Calculated properties

[r2SCAN] Cs5RbAu2Br4 [C2] (remark: doubtful): directionally averaged hole effective mass (harmonic mean) = 1.515 m_e
[PET-MAD-S 1.6 (machine-learned potential)] ZrPtGa [P63/mmc]: average volume per atom = 17.2 Å³ per atom
[B1WC] PdTl2Br6 [Fm-3m]: theoretical band gap Eg = 1.35 eV
[rVV10] CSe [Pnma], at p = 1 GPa (remark: without LO-TO splitting): highest optical phonon frequency at Γ = 984 cm-1
[PBEsol] Sr2AuP [R3m] (remark: doubtful): directionally averaged hole effective mass (harmonic mean) = 1.571 m_e
[optB86b-vdW] stannite-type AZTS: average volume per atom = 22.9 Å³ per atom
[PET-OMAD-S (machine-learned potential)] In2Ga4AsP3Bi2 [C2]: bulk elastic modulus = 56 GPa
[PBEsol] Hf2As3S [P4mm]: elastic tensor component C33 = 250.0 GPa, elastic tensor component C44 = 58.86 GPa, orientationally averaged unscreened plasma frequency = 5.067 eV, ωp (basal plane) = 6.141 eV, ωp ∥ c = 1.262 eV, directionally averaged resistivity–mean free path product = 19.59 10⁻¹⁶ Ω m²
[MN15] gamma-Ge3N4 [Fd-3m], +3% uniaxial strain along [111], other dimensions held: theoretical direct gap Eg,dir = 5.013 eV
[HSE06] CsK3Au2Sb2 [Pm]: theoretical band gap Eg = 1.24 eV
[HSE06] Ta2VRh [P4/mmm]: softest optical mode frequency at q = 0 (negative if unstable) = 89.45 cm-1
[PET-OMAD-S (machine-learned potential)] monoclinic lanthanum orthoborate: Voigt–Reuss–Hill shear modulus = 33.57 GPa, isotropic Young's modulus in the Voigt–Reuss–Hill (VRH) scheme = 89.33 GPa, VRH Poisson's ratio = 0.331, speed of sound (longitudinal, polycrystalline) = 5.172 km/s, transverse sound velocity vt of the polycrystalline aggregate = 2.601 km/s, Debye temperature (elastic) = 367.1 K
[OFR2] Ta2Al3In [Fmmm]: E_form = 0.08 eV per atom
[MACE-MPA-0 (machine-learned potential)] CuAu2Zn [I-4m2]: Voigt–Reuss–Hill shear modulus = 14.52 GPa, isotropic Young's modulus in the Voigt–Reuss–Hill (VRH) scheme = 41.91 GPa, elastic tensor component C11 = 133.8 GPa, elastic tensor component C12 = 132.1 GPa, elastic tensor component C13 = 106.6 GPa, elastic tensor component C33 = 156.4 GPa
[HSE06] Zn2Cu3Ge [R-3m], on the lattice of Mg2Cu3Ge: theoretical band gap Eg = 0.00 eV
[r2SCAN] Mo2N (dimolybdenum nitride) [Pmmn]: E_form = -0.36 eV per atom [experiment: Mo2N (phase not stated): formation enthalpy = -19.5 kcal/mol (298.15 K, combustion calorimetry)]
[PBEsol] B3AsPSb [Cm]: average volume per atom = 14.1 Å³ per atom
[PBEsol] Mn2P (dimanganese phosphide) [I4/mcm], applied [001]–[110] shear of +1.2% (remark: without LO-TO splitting): highest optical phonon frequency at Γ = 513 cm-1
[PBEsol] TiSi3C4 [P3m1]: static refractive index n(0) averaged over directions = 3.197
[PBEsol] LaTaO4 (lanthanum orthotantalate) [Cmc21], (010) plane strained biaxially by -3.6%, remaining dimensions unchanged (remark: without LO-TO splitting): highest optical phonon frequency at Γ = 839 cm-1 [experiment: unstrained LaTaO4 (P21/c): highest zone-centre phonon = 832 cm⁻¹ (polycrystal, 97.5% dense, infrared reflectivity fit)]
[PBEsol] Eu3InO [Pm-3m]: magnetization M = 4.23 μB per atom
[TM] YTaN2 [P63/mmc], lattice parameters set to ScTaN2 values: D(E) averaged from about 0.2 eV below to about 0.2 eV above EF = 0.034 states/eV per atom
[PBEsol] Al3B2As5 [R3m] (remark: doubtful: the k-mesh, or the interpolation on it, may be too coarse): c-axis lattice thermal conductivity at 300 K = 20.68 W/(m·K)
[PET-OMat-S+D3(BJ) (machine-learned potential)] InAlP2 [P-4m2], (001) plane strained biaxially by +1%: strain-induced change in total energy = 1.429 meV atom⁻¹, half-trace of the in-plane stress tensor (compression negative) = 1.013 GPa